Computed values

r2SCAN-L gives Ag2CuIn (P4/mmm) (remark: doubtful: it includes the strain energy of another functional's geometry) a ΔH_f of 0.05 eV per atom.
DFT (PBEsol) predicts that PtTiZr (I4mm) has a ΔH_f of -0.70 eV per atom.
DFT (PBEsol) gives HgN2 (C2/m) a ΔH_f of 0.10 eV per atom.
r2SCAN meta-GGA gives AlCu3 (P63/mmc) a ΔH_f of -0.20 eV per atom. Experiment gives AlCu3 (phase not stated) a formation enthalpy of -16.8 kcal/mol (298 K).
PET-OMat-S (machine-learned potential) gives AuHSe (P-1) (remark: doubtful: it includes the strain energy of another functional's geometry) a ΔH_f of -0.08 eV per atom.
rVV10 predicts that CuGaLaMg (F-43m) has a ΔH_f of -0.34 eV per atom.
DFT (PBEsol) gives Cs2NbOCl5 (I4mm) a ΔH_f of -1.93 eV per atom.
r2SCAN+rVV10+SOC predicts that TlAlPAs (P3m1) (remark: doubtful: it includes the strain energy of another functional's geometry) has a ΔH_f of -0.21 eV per atom.
MACE-MPA-0+D3(BJ) (machine-learned potential) gives calcium metagermanate (CaGeO3) (R-3) a ΔH_f of -2.51 eV per atom. In the lab, CaGeO3 (P-1) shows a formation enthalpy of -1280 kJ/mol (298 K, thermochemical tables).
AM05 gives AlPt2Zn (P4/mmm) a ΔH_f of -0.79 eV per atom.
SevenNet-l3i5 (machine-learned potential) gives Ag5FH4 (R-3m) a ΔH_f of 0.04 eV per atom.
r2SCAN meta-GGA gives Ge2HfO8Pb (P2/m) a ΔH_f of -2.00 eV per atom.
optB86b-vdW predicts that Al8As3N5 (I-4m2) (remark: doubtful: it includes the strain energy of another functional's geometry) has a ΔH_f of -0.78 eV per atom.
r2SCAN+rVV10 gives Mo3NbSe2Te6 (P3m1) a ΔH_f of -0.46 eV per atom.
PET-OMat-S (machine-learned potential) gives TiCuCoAl (F-43m) a ΔH_f of -0.42 eV per atom.
DFT (PBEsol) predicts that AsGaInP (P2221) has a ΔH_f of -0.25 eV per atom.
DFT (PBEsol) predicts that GeMg2Te4 (I-42m) has a ΔH_f of -0.42 eV per atom.
r2SCAN meta-GGA predicts that AlCu2Sr (R-3m) has a ΔH_f of -0.26 eV per atom.
HSE06 hybrid DFT predicts that Sr2Zn (I4/mmm) has a ΔH_f of -0.09 eV per atom.
DFT (PBEsol) gives Al2WZn (I-4m2) a ΔH_f of -0.09 eV per atom.
r2SCAN meta-GGA gives FeNiSi2 (P4/mmm) a ΔH_f of -0.25 eV per atom.
DFT (PBEsol) predicts that La2NiPdSb2 (P-6m2) has a ΔH_f of -0.99 eV per atom.
r2SCAN meta-GGA predicts that In2Ga4P3Bi3 (P3m1) has a ΔH_f of -0.12 eV per atom.
r2SCAN+rVV10 gives Pb5Sb2OTe (P4/mmm) a ΔH_f of -0.30 eV per atom.